| Formula | Space group | System | Theory | Result | experiment |
|---|---|---|---|---|---|
| Hf3Ti3N4O6 | Amm2 | F substituting for O (next to 1 Hf and 2 Ti), 1 in 18 | r2SCAN+D3(BJ) | calculated max. energy gap near E<sub>F</sub> 2.360 eV; calculated ε(lowest unoccupied) − ε(highest occupied) 0.000 eV | - |
| chalcopyrite CuAlTe<sub>2</sub> | - | Si<sub>Al</sub> center, 1 in 8 | GGA-PBEsol | unit-cell parameter a 6.010 Å; unit-cell edge length c 11.93 Å; mean dopant–neighbour distance over the 4 closest atoms 2.680 Å; change in cell volume per atom 0.234 % | - |
| CSi<sub>3</sub>(11-20) slab | P3m1 | 8.5 Å film | r²SCAN | workfunction 4.88 eV | - |
| MgGeO<sub>3</sub> | C2/m | In<sub>Ge</sub> center, 25% In | PBE+D3(BJ) | calculated max. energy gap near E<sub>F</sub> 2.519 eV; calculated ε(lowest unoccupied) − ε(highest occupied) 0.000 eV | undoped MgGeO3 (Pbca): optical gap 5.68 eV (polycrystal, 295 K, diffuse reflectance) |
| TiSi2O6 | C222 | N substituting for O (next to 2 Si), 16.7% N | PBE0+D3(BJ)-ATM | calculated ε(lowest unoccupied) − ε(highest occupied) 2.942 eV; net spin magnetisation per cell 1 Bohr magnetons; highest spin magnetic moment among all atomic sites 0.534 Bohr magnetons | - |
| magnesium zinc cadmium oxide (Mg<sub>8</sub>ZnCdO<sub>10</sub>) | P2/m | - | GGA-PBE | conduction-band effective mass 0.38 m₀ | - |
| sodium silver selenide (Na<sub>5</sub>Ag<sub>3</sub>Se<sub>4</sub>) | P-43m | - | PET-MAD-S 1.6 (machine-learned potential) | aggregate shear-wave velocity V<sub>S</sub> 1.942 km s⁻¹; Debye temperature from elastic constants 224.7 K | - |
| CsCl-type MgAu(110) slab | - | 4.7 Å film | GGA-PBEsol | density of states within about 0.2 eV of the Fermi energy 0.491 states/eV per atom | - |